PBEsol gives tetragonal Ba2CoAgN (P4/mmm) a density of states within about 0.4 eV of the Fermi level of 0.483 states/eV per atom.
r2SCAN+SOC predicts that tetragonal Hf2PdH2 (I4/mmm) has a volume of 12.5 Å³ per atom.
PET-MAD-S 1.6 (machine-learned potential) predicts that cubic Pt (Fm-3m) (+3% uniaxial strain along [111], other dimensions held) has an energy relative to the unstrained cell of 10.53 meV/atom and a uniaxial stress, positive in tension of 6.991 GPa.
DD-r2SCANH predicts that triclinic PN2F5 (P1) has a calculated smallest direct gap of 15.28 eV.
r2SCAN gives PdAlTe4 (C2/m) (-2.4% biaxial strain in the (001) plane, other dimensions held) a lowest optical phonon at the zone centre (negative if imaginary) of 66.88 cm⁻¹.
r2SCAN gives trigonal Ba2Al3InO8 (P3) a mean electronic relative permittivity of 3.022, a long-wavelength refractive index (mean over directions) of 1.738 and a birefringence (extraordinary less ordinary index) of -0.021.
HSE06 predicts that Pb2SnSiAs4 (I-4) has a calculated band gap of 0.41 eV.
PBEsol predicts that monoclinic InAlBSb3 (Cm) has a transverse speed of sound in a polycrystal of 2.454 km/s and an elastic Debye temperature of 272.9 K.
HSE06 predicts that Cu3Au-type HfPt3 has a volume of 16.0 Å³ per atom. When HfPt3 (P63/mmc) is measured, the volume is 15.83 Å³/atom (diffraction).
HSE03 gives tetragonal NbSiAs (P4/nmm) (-1% biaxial strain in the (110) plane) a density of states within about 0.2 eV of the Fermi level of 0.196 states/eV per atom, an energy relative to the unstrained cell of 4.268 meV/atom and a mean in-plane stress, positive in tension of -4.452 GPa.
optB88-vdW gives orthorhombic InS (Pnnm) (+0.5% biaxial strain in the (100) plane) an energy relative to the unstrained cell of 0.292 meV/atom and a mean in-plane stress, positive in tension of 0.348 GPa.
PET-MAD-S 1.6 (machine-learned potential) gives cubic CaAgCu4 (F-43m) a shear modulus (Hill average) of 37.85 GPa, a Young's modulus (Hill average) of 97.98 GPa, an elastic constant C11 of 124.5 GPa, an elastic constant C12 of 56.93 GPa, an elastic constant C44 of 40.82 GPa and a Poisson's ratio (Hill average) of 0.294.
mTASK gives monoclinic RbNaZnS2 (C2/c) a calculated smallest direct gap of 5.495 eV.
WC gives orthorhombic Ru2CuAl (Pmmm) (on the lattice of Pt2CuAl) a density of states within about 0.2 eV of the Fermi level of 1.441 states/eV per atom and a mean Fermi velocity of 2.926 10⁵ m/s.
MACE-MPA-0 (machine-learned potential) predicts that Y3Tl3S3TeSe2 (Cm) has a formation energy of -1.39 eV per atom.
HSE06+D3 predicts that GaBr2I (P-1) (at 6 GPa) has a lattice constant a of 6.420 Å, a lattice constant b of 6.367 Å, a lattice constant c of 7.162 Å, a density of 5.426 g/cm³, a mean distance to the nearest neighbour of 2.338 Å and a shortest distance from Ga to its first shell of neighbours of 2.257 Å.
rev-vdW-DF2 gives cubic Pt4Mg3In5 (P-43m) a formation energy of -0.50 eV per atom.
r2SCAN gives monoclinic BaPd2Sn2 (C2/m) a density of states within about 0.2 eV of the Fermi level of 0.523 states/eV per atom.
r2SCAN+rVV10 predicts that tetragonal TaNbIr4Al6 (I4/mmm) has a formation energy of -0.79 eV per atom.
r2SCAN predicts that TaMo4 (R-3m) has a density of states within about 0.2 eV of the Fermi level of 0.452 states/eV per atom.
PBEsol predicts that monoclinic RuGe2 (C2/m) (-0.5% uniaxial strain along [100]) (remark: without LO-TO splitting) has a highest zone-center phonon of 336 cm⁻¹.
MACE-MPA-0 (machine-learned potential) gives Zn3SSeTe (Imm2) a volume of 24.4 Å³ per atom.
r2SCAN gives tetragonal Rh3CuNi4 (P4/mmm) (on the lattice of Rh3CuAl4) (remark: without LO-TO splitting) a highest zone-center phonon of 221 cm⁻¹.
r2SCAN+SOC gives tetragonal K2SrIn (P4/mmm) a calculated band gap of 0.00 eV.
PET-OMAD-S (machine-learned potential) predicts that rhombohedral Ba2CuSi (R3m) has a lowest optical phonon at the zone centre (negative if imaginary) of 54.96 cm⁻¹.
HSE12s gives tetragonal CoNiZnGa (I-4m2) a density of states within about 0.2 eV of the Fermi level of 0.347 states/eV per atom and a mean Fermi velocity of 4.230 10⁵ m/s.
r2SCAN+D3(BJ) predicts that PtTe (R-3m) (+2.4% uniaxial strain along [1-100], other dimensions held) has a lowest optical phonon at the zone centre (negative if imaginary) of 85.11 cm⁻¹.
PBEsol gives orthorhombic BaAu2P4 (Fddd) (+2% biaxial strain in the (010) plane, other dimensions held) a calculated smallest direct gap of 0.469 eV.
vdW-DF predicts that orthorhombic RuTi3CN (Amm2) has a calculated band gap of 0.00 eV.
LDA gives rhombohedral SnZnS2 (R-3m) a volume of 19.1 Å³ per atom.
MACE-MPA-0 (machine-learned potential) predicts that tetragonal BaNiRhP2 (I-4m2) has a formation energy of -0.86 eV per atom.
rev-vdW-DF2 predicts that trigonal TiPt2Se6 (P-3m1) (at 4 GPa) has a density of states within about 0.2 eV of the Fermi level of 0.283 states/eV per atom.